orthorhombic Cu4Fr3Rb (Pmmm), -1% biaxial strain in the (001) plane; HSE06 hybrid DFT; volume 42.9 Å³/atom
tetragonal AlAs2GaPd10 (I4/mmm); HSE06 hybrid DFT; volume 15.3 Å³/atom
rhombohedral Pb3Te4Zn (R-3m); DFT (PBEsol); volume 30.5 Å³/atom
cubic AuPd (Pm-3m); HSE06 hybrid DFT; volume 16.3 Å³/atom
monoclinic MgSn3Sr2 (Cm); r²SCAN+SOC; volume 30.6 Å³/atom
orthorhombic CLu4O3 (Cmmm); r2SCAN meta-GGA; volume 13.3 Å³/atom
rock-salt HgO (Fm-3m); DFT-LDA; volume 13.6 Å³/atom [experiment: HgO (Imm2): volume 16.13 Å³/atom (diffraction)]
hexagonal AuBiInNi3 (P-6m2); DFT (PBEsol); volume 16.2 Å³/atom
fluorite-type AuIn2; r²SCAN+SOC; volume 23.4 Å³/atom [experiment: volume 22.91 Å³/atom (diffraction)]
tetragonal GaGe3Ir4La2 (P-4m2); DFT (PBEsol); volume 18.4 Å³/atom
La2CoRu2Ni (C2/m); r2SCAN meta-GGA; volume 17.8 Å³/atom
L10 CoPt (P4/mmm), -1.5% biaxial strain in the (001) plane; PET-OMat-S (machine-learned potential); volume 13.2 Å³/atom [experiment: unstrained CoPt (P4/mmm): volume 13.34 Å³/atom (diffraction)]